Calculated properties

Within DFT-r2SCAN, the (112) surface of TiW3 [Immm] is found to have an E_surf of 3.09 J m⁻².

Ca2CuAg intermetallic [Amm2] was studied in RPA on RPBE's orbitals, for r2SCAN's lowest face, where its surface formation energy calculated within the random-phase approximation (RPA) equals 0.62 J m⁻².

The (110) surface of chalcopyrite AgGaSe2 [I-42d] was studied in RPBE (remark: relaxed again to a volume 10% larger than its try's), where its E_ads(C) from RPBE equals 4.78 eV.

Within DFT-HSE06, As2LaP3 [P2_1/m] is found to have a formation enthalpy of -0.58 eV/atom.

A neutral O monovacancy in O6SrTeTi [P-31c] was studied in DFT-r2SCAN, where its vacancy-induced change in total magnetic moment equals 0.00 Bohr magnetons.

Within DFT-r2SCAN, the calcium titanium tin oxide CaTi2SnO6 [Amm2] (remark: with spin-orbit coupling) is found to have a formation energy ΔEcp relative to the most competing phases of 41 meV per atom.

Within DFT-r2SCAN, the lead magnesium mercury sulfide PbMg18Hg17S36 [C2] is found to have a theoretical band gap of 0.97 eV.

In experiments on YSi2 (orthorhombic, Imma), the density is 4.501 g/cm³ (X-ray). Within DFT-r2SCAN, the yttrium silicide YSi2 [I4/mmm] is found to have a calculated density of 4.20 g cm⁻³, a formation energy ΔEcp relative to the most competing phases of 367 meV per atom, a cohesion energy of 4.76 eV/atom and a density of states at the Fermi level of 0.47 per eV per atom.

Experimentally, MoSSe (P3m1) has an optical gap of 1.68 eV (film, 1 layer, photoluminescence). Within DFT-HSE06, 2H-MoSSe [P6_3mc] is found to have a theoretical band gap of 1.32 eV.

Within DFT-r2SCAN, the strontium protactinium oxide Sr2PaO4 [Pbam] is found to have a largest atomic magnetic moment of 0.66 Bohr magnetons, a saturation magnetic polarisation Js of 0.00 T and an energy of the lowest non-ferromagnetic order relative to the ferromagnetic state of -5 meV per magnetic atom.

Within DFT-r2SCAN, interstitial B in TaW [Fd-3m] (remark: sensitive to the k-mesh) is found to have a binding energy Eb of one inserted B atom of -0.93 eV.

A (0001) slab of scandium magnesium boride ScMgB [P-3m1] was studied in the study of adsorption in BEEF-vdW (on RPBE's structures), where its Bayesian error estimate σ for the adsorption energy of oxygen (BEEF-vdW) equals 0.43 eV.

Within DFT-r2SCAN, the hafnium osmium antimonide Hf5OsSb2 [I4/mcm] is found to have a formation enthalpy of -0.56 eV/atom.

Within DFT-r2SCAN, the rubidium ruthenium oxide Rb4RuO4 [C2/m] is found to have a G of 15 GPa and an E-modulus of 39 GPa.

Within DFT-r2SCAN, the magnesium aluminum tin nitride MgAl2SnN4 [Pmn2_1] is found to have a calculated density of 4.37 g cm⁻³, a formation energy ΔEcp relative to the most competing phases of 24 meV per atom and a cohesion energy of 4.96 eV/atom.

the tin oxide Sn2O3 [R-3] was studied in DFT-r2SCAN, where its me* equals 1.24 m_e.